* HfZrS2Te2 (Cm): r²SCAN+D3(BJ) unit-cell edge length a 14.04 Å, length of lattice vector b 3.825 Å, cell length c 6.574 Å, ρ 6.012 g/cm³, mean NN distance 2.651 Å, β angle of the conventional unit cell 112.8 degrees
* trigonal O6PtSrTe (P312), -1.5% equibiaxial strain in (0001): r2SCAN meta-GGA unit-cell edge length a 5.153 Å, cell length c 5.494 Å, ρ 6.654 g/cm³, mean NN distance 2.008 Å, distance from oxygen to the closest atom in its first coordination shell 1.937 Å, maximum distance from O to its first-shell neighbors 2.004 Å
* cubic MnSe4Zn3 (P-43m): DFT (PBEsol) mean atomic volume 22.5 Å3/atom
* L12 Al3Zr, at the lattice parameters of ZrPt3: PET-OMat-S (machine-learned potential) minimum optical phonon frequency ω_min at the Γ point (imaginary modes negative) 221.0 cm-1
* α-OPb, [100] axis strained uniaxially by +0.8%: HSE06 hybrid DFT computed E_g (direct) 3.273 eV [measured: unstrained OPb (P4/nmm): smallest direct gap = 2.84 eV (300 K, optical absorption)]
* rhombohedral CuGePS (R3m): r2SCAN meta-GGA mean atomic volume 18.7 Å3/atom
* tetragonal InSc2Te2Y (P4mm), +0.8% equibiaxial strain in (001): r2SCAN meta-GGA ε_zz (z normal to the (001) plane) -0.669 %
* OsTlOCl4 (C2/m), +3% biaxial strain in the (100) plane, other dimensions held: r²SCAN+rVV10 (remark: without LO-TO splitting) top zone-centre optical mode 578 cm-1
* rhombohedral S2Sb2Se (R-3m): PET-MAD-S 1.6+D3(BJ) (machine-learned potential) modulus of rigidity (Hill average) 20.35 GPa, VRH Young's modulus 51.45 GPa, elastic stiffness coefficient c11 75.55 GPa, elastic stiffness coefficient c12 23.99 GPa, elastic stiffness coefficient c13 23.19 GPa, elastic stiffness coefficient c33 45.24 GPa
* rhombohedral Cd3Mg2S3Se2 (R3m), +3% equibiaxial strain in (0001): r2SCAN meta-GGA minimum optical phonon frequency ω_min at the Γ point (imaginary modes negative) 29.06 cm-1
* rhombohedral BaF6Ir (R-3m), (11-20) plane strained biaxially by +1.5%, remaining dimensions unchanged: DFT-LDA magnetic moment per atom 0.12 μB/atom
* rhombohedral Se3Ti2 (R-3c): MACE-MPA-0 (machine-learned potential) mean atomic volume 20.9 Å3/atom
* 2H-CuO2Y (P63/mmc), at 5 GPa: DFT (PBEsol) mean atomic volume 14.5 Å3/atom
* SbClBr2 (P1): DD-RSH-CAM+SOC computed E_gap 4.75 eV
* tetragonal Ni2RuSi3 (P4/mmm): DFT (PBEsol) mean atomic volume 11.5 Å3/atom
* monoclinic BiCs2Li2Rb2Sb (Pm): SevenNet-l3i5+D3(BJ) (machine-learned potential) (remark: doubtful: it relaxed to a cell whose proportions differ from the given one's by over 8%) E_f -0.41 eV atom⁻¹